Calculated properties

Compound & Space group & System & Theory & Remark & Bulk modulus B [GPa] & experiment \\
\hline
ZrGeO4 & Pmn2_1 & - & SevenNet-0+D3(BJ) (machine-learned potential) & - & 205 & ZrGeO4 (I41/a): bulk modulus 238 GPa \\
MgZnSe2 & R-3m & - & DFT-PBE & doubtful: the cell is unstable against strain in DFT & 66 & - \\
bcc W & - & - & DFT-PBEsol & - & 324 & bulk modulus 323 GPa (298 K) \\
fluorite-type Al2Cu & - & - & DFT-PBEsol & - & 103 & Al2Cu (I4/mcm): bulk modulus 117 GPa (powder, equation of state fit) \\
MnFe2Al & I4/mmm & - & DFT-PBEsol & - & 227 & - \\
AuNi3 & Pmmm & - & EAM (force field) & - & 137 & - \\
Li3SrScTe4 & P-43m & - & SevenNet-0+D3(BJ) (machine-learned potential) & - & 28 & - \\
chalcopyrite ZnSiAs2 & I-42d & on the lattice of ZnGeAs2 & DFT-PBEsol & - & 60 & - \\
AgNi2Al3 & P2/m & - & PET-OMat-S (machine-learned potential) & - & 128 & - \\
half-Heusler TiFeSb & - & - & DFT-PBE & doubtful & 109 & - \\
Li6CdCl8 & Fm-3m & - & MACE-MPA-0 (machine-learned potential) & - & 32 & - \\
Ni4SeTe3 & P-3m1 & ordered, space group P-3m1, 50% unlike pairs & MACE-MPA-0 (machine-learned potential) & - & 99 & - \\
KZn4As3 & P4/mmm & - & DFT-PBEsol & - & 37 & - \\
Ga5ScN6 & R3 & - & GFN1-xTB (tight binding) & - & 102 & - \\
La2SSe2 & P-6m2 & - & DFT-PBE & - & 48 & - \\
BeCd2ZnSe4 & Pmm2 & - & PET-OMat-S (machine-learned potential) & - & 52 & - \\
Zr8O13 & R-3 & - & DFT-PBE & - & 144 & - \\
B2NP & P3m1 & - & DFT-PBE & - & 214 & - \\
CdZnSeO & I212121 & - & DFT-PBEsol & - & 83 & - \\
CsPbCl2Br perovskite & P4/mmm & - & DFT-PBE & - & 21 & - \\
hexagonal LiI & - & - & r2SCAN+D3(BJ) & - & 17 & LiI (rock-salt, Fm-3m): bulk modulus 17.2 GPa \\
Ga3Al3Bi2N4 & Cm & - & PET-OMat-S (machine-learned potential) & - & 90 & - \\
Ga5AlN6 & Pm & - & PET-OMat-S (machine-learned potential) & - & 170 & - \\
SnGeSi4N8 & Pm & - & DFT-PBEsol & - & 199 & - \\